Q: What does PBEsol give for Ag$_2$FeSnS$_4$ (Fmm2, orthorhombic)?
A: The mean atomic volume is 21.8 Å³ per atom.
As measured, Ag2FeSnS4 (I-42m) has a volume of 22.57 Å³/atom (diffraction).

Q: What does HSE06 give for Pb2SnSiSb4 (I-4, No. 82)?
A: The mean atomic volume is 27.7 Å³ per atom.

Q: What does PBEsol give for Nb$_2$Ga (I4/mmm, tetragonal)?
A: The mean atomic volume is 16.7 Å³ per atom.

Task: estimate the PET-OMat-S (machine-learned potential) result for Ga2Sn4BiAs (Aem2) (+3.6% biaxial strain in the (001) plane).
Answer: mean atomic volume 33.9 Å³ per atom

Q: What does MACE-MPA-0 (machine-learned potential) give for TiWRu$_3$Co$_2$Ni (I2$_1$2$_1$2$_1$, orthorhombic) (at 8 gigapascals)?
A: The mean atomic volume is 12.7 Å³ per atom.

Q: What does PBEsol give for CaCu$_4$P$_2$ (P4$_2$/mnm, tetragonal)?
A: The mean atomic volume is 13.8 Å³ per atom.

Q: What does r2SCAN give for KScBi$_2$O$_6$ (R3, rhombohedral)?
A: The mean atomic volume is 15.0 Å³ per atom.

Task: estimate the PBEsol result for Ir3CuZn4 (Pmmm) (remark: doubtful: it relaxed to a cell whose proportions differ from the given one's by over 8%).
Answer: mean atomic volume 13.1 Å³ per atom

Task: estimate the LDA result for SnSe (tin selenide) (P6$_3$/mmc, hexagonal).
Answer: mean atomic volume 25.7 Å³ per atom
When SnSe (Fm-3m) is measured, the volume is 27.27 Å³/atom (diffraction).

Task: estimate the PBEsol result for Ti$_2$PtCuAl$_2$ (P$\bar{6}$m2, hexagonal).
Answer: mean atomic volume 14.7 Å³ per atom

Q: What does PBEsol give for filled skutterudite CaOs$_4$Sb$_{12}$?
A: The mean atomic volume is 23.8 Å³ per atom.

Q: What does rSCAN give for Mn$_2$Au$_3$ (I4/mmm, tetragonal) (+2% (001) biaxial strain)?
A: The mean atomic volume is 16.9 Å³ per atom.

Task: estimate the r2SCAN result for Sr$_2$Fe$_2$O$_5$ (Pbcm, orthorhombic).
Answer: mean atomic volume 13.5 Å³ per atom
In experiments on Sr2Fe2O5 (Ima2), the volume is 13.57 Å³/atom (diffraction).

Task: estimate the CHGNet 0.3.0+D3(BJ) (machine-learned potential) result for Ba$_2$PbMoO$_6$ (I4/m, tetragonal).
Answer: mean atomic volume 16.3 Å³ per atom

Task: estimate the PBEsol result for Hg2Cd3Te5 (R3m).
Answer: mean atomic volume 34.4 Å³ per atom

Q: What does HISS give for Y4STe5 (C2/m)?
A: The mean atomic volume is 33.0 Å³ per atom.

Task: estimate the r2SCAN result for Cs$_2$SiF$_6$ (cesium hexafluorosilicate) (Fm$\bar{3}$m, cubic) (-1% (111) biaxial strain).
Answer: mean atomic volume 19.3 Å³ per atom
In experiments on unstrained Cs2SiF6 (Fm-3m), the volume is 19.52 Å³/atom (diffraction).

Task: estimate the PBEsol result for Mn$_2$In (Cmcm, orthorhombic) (remark: not the ground state).
Answer: mean atomic volume 15.1 Å³ per atom

Q: What does BLYP give for BaPtCdGa$_2$ (I$\bar{4}$m2, tetragonal)?
A: The mean atomic volume is 25.6 Å³ per atom.

Q: What does PBEsol+D3(BJ) give for AuS (Fm-3m)?
A: The mean atomic volume is 16.8 Å³ per atom.

Task: estimate the MEAM (force field) result for Mn3Fe2Co2 (R3m).
Answer: mean atomic volume 11.7 Å³ per atom

Q: What does PBEsol give for Sc$_4$PdCu$_2$Ga (R$\bar{3}$m, rhombohedral) (+0.5% (11$\bar{2}$0) biaxial strain)?
A: The mean atomic volume is 17.3 Å³ per atom.

Q: What does r2SCAN+D3(BJ) give for V$_2$Sn$_3$S$_{10}$ (C2/m, monoclinic)?
A: The mean atomic volume is 21.2 Å³ per atom.

Q: What does SevenNet-0+D3(BJ) (machine-learned potential) give for Ba$_5$BiAsO$_2$ (Cm, monoclinic)?
A: The mean atomic volume is 33.2 Å³ per atom.

Q: What does PBEsol give for Mg$_4$Rh$_8$Al$_3$Si (Pm$\bar{3}$m, cubic)?
A: The mean atomic volume is 13.5 Å³ per atom.

Q: What does MACE-MPA-0+D3(BJ) (machine-learned potential) give for SrCuInS3 (Cmcm) (-0.5% uniaxial strain along [001])?
A: The mean atomic volume is 20.1 Å³ per atom.

Q: What does LDA give for Tl$_2$O (thallium(I) oxide) (R$\bar{3}$m, rhombohedral) ([11$\bar{2}$0] axis strained uniaxially by +0.75%)?
A: The mean atomic volume is 21.6 Å³ per atom.
Experimentally, unstrained Tl2O (R-3m) has a volume of 22.51 Å³/atom (diffraction).

Task: estimate the r2SCAN result for Cs$_2$CrBr$_6$ (Fm$\bar{3}$m, cubic) ([110] axis strained uniaxially by +1%).
Answer: mean atomic volume 34.4 Å³ per atom

Task: estimate the rVV10 result for C4H5N3O2 (P1) (at 6 GPa).
Answer: mean atomic volume 7.6 Å³ per atom
When C4H5N3O2 (P1) at ambient pressure is measured, the volume is 9.69 Å³/atom (105 K, diffraction).

Q: What does PBEsol give for trilayer nickelate La438 (at 4 gigapascals)?
A: The mean atomic volume is 12.9 Å³ per atom.
Experimentally, La4Ni3O8 (I4/mmm) at ambient pressure has a volume of 13.72 Å³/atom (diffraction).

Q: What does r2SCAN give for MgHg$_2$Be$_2$Te$_5$ (R3m, rhombohedral) (at 2 gigapascals)?
A: The mean atomic volume is 28.7 Å³ per atom.

Q: What does LDA give for TiO$_2$ (titanium dioxide) (P6$_2$22, hexagonal) (P3221 starting geometry)?
A: The mean atomic volume is 19.1 Å³ per atom.
In the lab, TiO2 (P42/mnm) shows a volume of 10.41 Å³/atom (diffraction).